Within MACE-MPA-0 (machine-learned potential), rhombohedral InSbNi2O6 (R3) (+2% biaxial strain parallel to (0001)) is found to have a V/N of 11.7 Å³ per atom.
AlSb (F-43m) (+4.5% biaxial strain in the (111) plane, other dimensions held) was studied in PBE, where its strain energy per atom equals 42.01 meV atom⁻¹ and its average of the two in-plane principal stresses (tension taken as positive) equals 4.428 GPa.
monoclinic ZrPtPd2Ge2 (P2/m) was studied in PET-OMAD-S (machine-learned potential), where its polycrystalline shear modulus in the Voigt-Reuss-Hill approximation equals 22.58 GPa and its VRH Young's modulus equals 64.42 GPa.
Within PBEsol, cubic TaCd3 (Pm-3m) is found to have a V/N of 18.8 Å³ per atom.
Within PET-MAD-S 1.6 (machine-learned potential), δ′-Ti2N (+1.6% (001) biaxial strain, out-of-plane dimension fixed) is found to have a strain energy per atom of 9.091 meV atom⁻¹ and an average of the two in-plane principal stresses (tension taken as positive) of 6.957 GPa.
trigonal Mg2Zn2S3Se (P3m1) (+0.8% biaxial strain parallel to (10-10)) was studied in HSE06@PBE, where its calculated band gap Eg equals 2.93 eV.
MnGeO3 ilmenite (uniaxial ε_[0001] = -3.6%, ε⊥ = 0) was studied in LDA, where its highest spin moment of any atom equals 4.316 μ_B. Experiment gives MnGeO3 (R-3) an ordered moment of 4.6 μB (for Mn, at 4.2 K, by neutron diffraction, on a powder).
Within rigid-ion Morse (force field), orthorhombic BaCaTi2O6 (Imm2) (+2% (100) biaxial strain, out-of-plane dimension fixed) (remark: doubtful) is found to have a strain energy per atom of 11.79 meV atom⁻¹ and an average of the two in-plane principal stresses (tension taken as positive) of 7.390 GPa.
orthorhombic Rh5Ga2As (Pbam) (+0.5% biaxial strain parallel to (100)) was studied in PBEsol, where its V/N equals 13.8 Å³ per atom.
Al5Co2MnPtNi (Pm) was studied in PBE, where its magnetization M equals 0.09 Bohr magnetons per atom.
Within LDA, HgSb3 (Pm-3m) is found to have a mass per unit volume of 9.254 g cm⁻³, an average nearest-neighbour interatomic distance of 3.299 angstrom, a lattice constant a of 4.665 angstrom and a mean distance d_avg of the 12 nearest atoms from the Sb site of 3.299 angstrom.
Within HSE06@PBE, monoclinic Ta3NbO10 (Pm) (uniaxial [001] strain of +1.5%) is found to have a calculated Eg^dir of 4.397 eV.